GGA-PBE gives Cu2ZnPbS4 in I-4 a lattice parameter a of 5.545 Å, a lattice constant c of 11.09 Å, a ρ of 5.141 g/cm³, a mean nearest-neighbour (NN) spacing of 2.357 Å and a shortest interatomic distance of 2.304 Å.
LDA gives magnesium replacing lithium (Mg_{Li}) in B1 lithium chloride (substituted fraction x = 1/27) (remark: doubtful: the moment doesn't fit the electron count, so bands are partly filled on this k-mesh) a net μ_spin per cell of 0.825 Bohr magnetons and a maximum local spin moment of 0.167 Bohr magnetons.
LDA gives gold replacing copper (Au_{Cu}) in NiAs-type SnCu (6.25% Au substitution) an electronic DOS in a window of about ±0.4 eV centered on the Fermi energy of 0.305 states/eV per atom.
GGA-PBEsol predicts that the (110) surface of CoNiSi4 in I41/amd (5.7 Å film) has a workfunction of 4.94 eV.
LDA predicts that LaBi3Al4O12 in Im-3m (remark: doubtful: it includes the strain energy of another functional's geometry) has a ΔE_f of -2.60 eV per atom.
GGA-PBE gives a (100)-oriented film of WRuO4 (film thickness ca. 10 Å, Miller indices {110} in the underlying tetragonal lattice, Se substitution at the outermost O positions) an electronic DOS in a window of about ±0.2 eV centered on the Fermi energy of 0.449 states/eV per atom, a spin polarisation near the Fermi level of -29.31 % and a maximum local spin moment of 0.385 Bohr magnetons.
r²SCAN predicts that Ag3Sn in R-3m has a lattice parameter a of 5.969 Å, a lattice constant c of 7.320 Å, a ρ of 9.755 g/cm³, a mean nearest-neighbour (NN) spacing of 2.985 Å and an average bond length from Sn to its 12 closest atoms of 2.986 Å. Experimentally, Ag3Sn (Cu3Ti type (oP8), Pmmn) has a density of 9.93 g/cm³.
GGA-PBEsol gives Ta2O5 (tantalum pentoxide) in Cmmm a theoretical lowest direct band-gap energy E_dir of 2.778 eV. In experiments on Ta2O5 (Amm2), the band gap is 4.0 eV (powder, diffuse reflectance).
GGA-PBEsol predicts that sodium replacing cadmium (Na_{Cd}) in CdIn2Se4 (cadmium indium selenide) in P-42m (biaxial ε_∥ = +1% on (001), doping level 1/4) has a lattice parameter a of 5.840 Å, a lattice constant c of 5.943 Å, a mean dopant-site bond length (CN = 4) of 2.789 Å and a volume change per atom of 1.595 %.
r²SCAN predicts that the Ge2Si(11-20) surface in P3m1 (7.9 Å film with H-terminated surfaces) has a CBM depth below vacuum of 3.21 eV.
PBE+D3(BJ) gives PtCdSb3 in I4mm a ΔE_f of 0.04 eV per atom.
r²SCAN gives a neutral vacancy on the nitrogen sublattice (V_{N}) (next to 1 Hf and 5 Ti) in ordered Hf0.4Ti0.6N in I4/mmm (supercell size: 50 atoms) a mean radial displacement of the defect's first coordination shell (positive outward) of 0.078 Å and a maximum displacement of a host atom from its unrelaxed position of 0.095 Å.
PBE+D3(BJ) predicts that In3Ga9Te2SeS9 in P31m has a ρ of 4.507 g/cm³, a mean nearest-neighbour (NN) spacing of 2.446 Å, a lattice parameter a of 6.510 Å, a lattice constant c of 16.01 Å, an average bond length from Se to its 3 closest atoms of 2.432 Å and an average bond length from Te to its 3 closest atoms of 2.615 Å.
LAK gives CsRbO6Cl2 in R3m an effective mass of electrons of 1.51 m₀.
LDA predicts that antimony replacing iridium (Sb_{Ir}) (site 2 of 2) in RuIr3O8 in Cmmm (substituted fraction x = 1/6) has an electronic DOS in a window of about ±0.4 eV centered on the Fermi energy of 0.415 states/eV per atom.
r2SCAN+rVV10 gives marcasite-type copper diselenide an electronic DOS in a window of about ±0.2 eV centered on the Fermi energy of 0.462 states/eV per atom.
GGA-PBE predicts that the rutile-type zirconia(0 0 1) surface (6.5-Å-thick slab) has a valence band maximum below the vacuum level of 6.46 eV.
HSE predicts that the ordered Sc0.5Al0.5N(11-20) surface in P-6m2 (5.2-Å-thick slab) has a CBM depth below vacuum of 2.18 eV.
GGA-PBE gives the (110) surface of CoNiSi2 in Pmm2 (8.7 Å film) a net magnetic moment μ of 0.00 Bohr magnetons per atom.
GGA-PBEsol predicts that Ge substituting for Si (next to 6 Co and 3 Pd) in CoPdSi in P-62m (1 in 9) (remark: doubtful) has a net μ_spin per cell of 4.245 Bohr magnetons.
WC gives a (11-20) film of CsBiF6 (about 8 Å thick) a CBM depth below vacuum of 6.70 eV.
GGA-PBEsol predicts that the (110) surface of chalcopyrite CdGeAs2 in I-42d (12.6 Å film) has a mean nearest-neighbour (NN) spacing of 2.470 Å, a slab thickness between the outermost nuclei of 11.53 Å and a shortest interatomic distance of 2.340 Å.
rSCAN gives ordered Hf0.5Zr0.5STe0.5Se0.5 in C2 (remark: doubtful: it includes the strain energy of another functional's geometry) a ΔE_f of -1.21 eV per atom.
PW91 predicts that BaSrHfTiO6 in Cm has a cell volume per atom of 13.6 Å^3/atom.